Simulation summary

r²SCAN+rVV10 predicts that monoclinic TiCe₂Rb₂Se₆ (C2/m, no. 12) has a μ_Ce of 0.97 μB and a μ_Ti of 0.08 μB.
r2SCAN gives cubic MoVTi₂ (Fm-3m, no. 225) a μ_Ti of 0.40 μB, a μ_V of 2.04 μB and a μ_Mo of -0.22 μB.
r²SCAN+rVV10 gives monoclinic PuLa₂Ba₃Te₆ (C2/m, no. 12) a μ_Pu of 5.43 μB.
r2SCAN predicts that V2FeCo9 (P4/mmm) has a μ_V of -1.17 μB and a μ_Fe of 3.03 μB.
r2SCAN gives Ra2CaReO6 (Fm-3m) a μ_Re of 0.46 μB.
r²SCAN+rVV10 gives monoclinic PuCe₂Rb₃Te₆ (C2/m, no. 12) a μ_Ce of -1.04 μB and a μ_Pu of 4.98 μB.
r2SCAN predicts that rhombohedral U₃Li₃S₈ (R-3m, no. 166) has a μ_U of 1.69 μB.
r²SCAN+rVV10 gives monoclinic PaBaRb₂S₄ (P2/m, no. 10) a μ_Pa of 0.93 μB.
r²SCAN+U gives rhombohedral IrCe₇Br₁₂ (R-3, no. 148) a μ_Ir of -0.05 μB.
r²SCAN+U predicts that triclinic NpCeNa₂Br₈ (P-1, no. 2) has a μ_Ce of 1.01 μB and a μ_Np of 3.76 μB.
r²SCAN+rVV10 gives C30H24CoN4O14 (P-1) a μ_Co of 2.54 μB.
r2SCAN predicts that Cu6MnWSe8 (P-4m2) has a μ_Mn of 3.48 μB.
r2SCAN predicts that Ni5Pd5Pt2 (C2/m) has a μ_Pt of 0.42 μB.
r2SCAN predicts that tetragonal AlZnFe₁₄ (P4/mmm, no. 123) has a μ_Zn of -0.09 μB and a μ_Al of -0.15 μB.
r2SCAN gives rhombohedral Np₃Th₅S₈ (R-3m, no. 166) a μ_Np of 3.60 μB.
r²SCAN+U gives monoclinic PuCa₂NaBr₈ (P2/m, no. 10) a μ_Pu of 4.80 μB.
r2SCAN predicts that orthorhombic Mn₄V₃Ta (Pmmm, no. 47) has a μ_Ta of -0.61 μB.
r2SCAN gives LaFeNi4 (P-6m2) a μ_La of -0.11 μB and a μ_Fe of 2.97 μB. In the lab, LaFeNi4 (alloy, P6/mmm) shows an ordered moment of 2.11 μB (for Fe, 20 K, neutron powder diffraction).
r2SCAN predicts that tetragonal Pt₂NiV (P4/mmm, no. 123) has a μ_V of 1.58 μB, a μ_Ni of -0.38 μB and a μ_Pt of -0.11 μB.
r2SCAN predicts that orthorhombic Cu₃Mn (Pmmn, no. 59) has a μ_Mn of 3.85 μB.
r2SCAN gives orthorhombic V₄GdEu₃O₁₆ (C222, no. 21) a μ_Gd of -6.88 μB.
r2SCAN gives orthorhombic ScAg₂F₆ (Pnnm, no. 58) a μ_Ag of 0.33 μB.
r2SCAN gives rhombohedral U₃PaLi₃S₈ (R-3m, no. 166) a μ_Pa of 0.95 μB and a μ_U of 2.50 μB.
r²SCAN+rVV10 predicts that tetragonal YLaSb (I4/mmm, no. 139) has a μ_La of 0.12 μB and a μ_Y of 0.11 μB.